Simulation summary

According to optB88-vdW, ordered HfSe1.75Te0.25 in P3m1, trigonal has an average DOS within approximately ±0.4 eV of the Fermi level of 0.166 states/eV per atom.
According to HSE12s, Ca3CuN2O in P4/mmm, tetragonal (ε_[001] = +2%, uniaxial) has an average DOS within approximately ±0.2 eV of the Fermi level of 0.440 states/eV per atom, a strain energy per atom of 3.729 meV/atom and an axial stress under uniaxial loading (tensile positive) of 3.885 GPa.
According to r²SCAN, LiTiPO in Pmma, orthorhombic has a ΔE_f of -1.87 eV/atom.
At the PBEsol level, VMoFe in P4/nmm, tetragonal (with the lattice vectors of VCrFe) shows a calculated energy band gap of 0.00 eV.
According to r²SCAN, PbSn2Se3 in Immm, orthorhombic ((001) biaxial strain, ε = +1.5%) has a longest center-to-vertex distance in the Se coordination polyhedron of 3.085 Å and a relative change in the (001) interplanar spacing of -1.073 %.
At the rVV10 level, C16H6S6 in C2/c (at 1.5 GPa) shows an average volume per atom of 11.7 Å³ per atom. In experiments on C16H6S6 (C2/c) at ambient pressure, the volume is 12.73 Å³/atom (160 K, diffraction).
According to PBEsol, Ag2InSeS2 in Cc (+3% biaxial strain in the (001) plane, other dimensions held) has a strain energy per atom of 17.37 meV/atom and an average in-plane stress (σ_xx + σ_yy)/2 (tensile > 0) of 3.643 GPa.
According to r²SCAN, A15 V3Co ((110) biaxial strain, ε = +2%) has a calculated energy band gap of 0.00 eV.
According to rev-vdW-DF2, PtSnSe3 in C2/m, monoclinic has a m_e* of 0.24 m_0.
According to SevenNet-l3i5 (machine-learned potential), AuCu8 in I4/mmm has a ΔE_f of -0.01 eV/atom.
At the r²SCAN level, Ir3PtCu2 in P4mm, tetragonal shows a calculated energy band gap of 0.00 eV.
At the r²SCAN level, YSc2AlN4 in C2/m, monoclinic ((010) biaxial strain, ε = +1%) shows an average volume per atom of 11.8 Å³ per atom.
At the MACE-MPA-0 (machine-learned potential) level, TiZnSn in P63/mmc (remark: doubtful: the cell is unstable against strain in DFT) shows a C11 of 94.02 GPa, a C12 of 105.2 GPa, a C13 of 65.88 GPa, a C33 of 146.3 GPa and a C44 of 59.87 GPa.
According to PBEsol, IrCo2Cu2Al in Imm2, orthorhombic (3 GPa) has an average DOS within approximately ±0.2 eV of the Fermi level of 1.039 states/eV per atom, a degree of spin polarisation around E_F of -45.96 % and a highest spin magnetic moment among all atomic sites of 1.201 μ_B.
According to r²SCAN, double perovskite Ba2MgUO6 (+3% equibiaxial strain in (111), other strain components zero) has a static k value of 25.9.
According to r²SCAN, CaCoGe in P4/nmm, tetragonal (3 GPa) has a volumetric change of -4.209 %.